Calculated properties

Sn5S2Se2Te (space group R3m) / DFT (PBEsol) (remark: doubtful: differences from other cells or methods may come from unequal k-meshes, smearings or other settings) / frequency of the lowest Γ-point optical mode (negative values denote imaginary frequencies) 21.62 cm-1
LaMgAg (space group I4/mmm) / PET-MAD-S 1.6 (machine-learned potential) (remark: doubtful: it relaxed to a cell whose proportions differ from the given one's by over 8%) / incompressibility 48 GPa
ordered Mg₀.₅Zn₀.₅S₀.₆₂₅Se₀.₃₇₅ (space group R3m) / PET-OMAD-S (machine-learned potential) / elastic constant C44 15.98 GPa / ν_H 0.340 / polycrystalline longitudinal sound velocity 4.964 km/s / v_t (polycrystal) 2.444 km/s / θ_D^el 291.4 K
ordered Cd₀.₅Hg₀.₅S (space group Pmc2₁), at the lattice parameters of MgHgS₂ / AM05 / theoretical direct band gap 0.422 eV
D019 Fe3Sn (space group P63/mmc), -1.2% biaxial strain in the (0001) plane / hybrid DFT (HSE06) / N(E) within ~0.2 eV of E_F 0.324 states/eV per atom / near-E_F spin polarization -24.39 % / maximum local spin moment 3.047 Bohr magnetons / strain energy 1.162 meV per atom / avg. in-plane stress (+ = tension) -1.207 GPa; vs experiment: unstrained Fe3Sn (D0_19, P63/mmc): ordered moment = 2.27 μB (for Fe, 77 K)
Ni2CuSi (space group I4/mmm) / DFT-LDA (remark: doubtful: it includes the strain energy of another functional's geometry) / enthalpy of formation -0.4 eV per atom
Li4ZnN2 (space group R-3m) / DFT (PBEsol) / mean atomic volume 10 Å3/atom
NiAs-type IrSb / DFT (r2SCAN) / mean atomic volume 20 Å3/atom
LiAg2Ge (space group Fm-3m) / DFT (PBEsol) / mean atomic volume 16 Å3/atom; vs experiment: volume = 15.82 Å³/atom (diffraction)
BaMgO₂ (space group P3₁21) / rigid-ion Morse (force field) / total-energy difference E − E_P4/nmm 67.40 meV per atom
Sc3Se2S (space group Immm), +2% uniaxial strain along [001], other dimensions held / SevenNet-0 (machine-learned potential) (remark: without LO-TO splitting) / highest Γ-point phonon frequency 248 cm-1
ordered HfGe₀.₅Si₀.₅O₄ (space group Cmm2) / DFT (PBEsol) (remark: without LO-TO splitting) / highest Γ-point phonon frequency 842 cm-1
laitakarite (Bi₄Se₃), -4.5% uniaxial deformation along [11̄00] / SCAN+rVV10 / mean atomic volume 30 Å3/atom; vs experiment: unstrained Bi4Se3 (R-3m): volume = 30.08 Å³/atom (diffraction)
Ca₂RhCuGa (space group Imm2), at 2 gigapascals / PET-OMat-S (machine-learned potential) (remark: without LO-TO splitting) / highest Γ-point phonon frequency 227 cm-1
Li₂CaSiSe₄ (space group I4̄) / OFR2 / mean atomic volume 25 Å3/atom
Mg₆LaSc (space group P4/mmm) / HISS / theoretical band gap 0.0 eV
ordered Cs₀.₂₅Rb₀.₇₅CaAs₀.₅Sb₀.₅ (space group I4mm) / DFT (PBEsol) / ε(0) 12
ordered LaHf₀.₅Zr₀.₅Ge (space group Immm) / PET-OMat-S (machine-learned potential) (remark: without LO-TO splitting) / highest Γ-point phonon frequency 182 cm-1
NbCo₂Cu (space group P4/mmm) / DFT-LDA / mean atomic volume 12 Å3/atom
ZnGeO₃ (space group Amm2), +1.6% uniaxial deformation along [010] / PET-OMat-S+D3(BJ) (machine-learned potential) / mean atomic volume 15 Å3/atom
Zr₄LiAg (space group P4/mmm) / hybrid DFT (HSE06) / theoretical band gap 0.0 eV
Mg₄RhAg (space group P4/mmm) / hybrid DFT (HSE06) / N(E) within ~0.2 eV of E_F 0.226 states/eV per atom
V3PtN (space group Pm-3m) / PET-OMAD-S (machine-learned potential) / incompressibility 248 GPa
ordered Ga₀.₄Al₀.₆P (space group C2) / PET-OMAD-S (machine-learned potential) (remark: without LO-TO splitting) / highest Γ-point phonon frequency 431 cm-1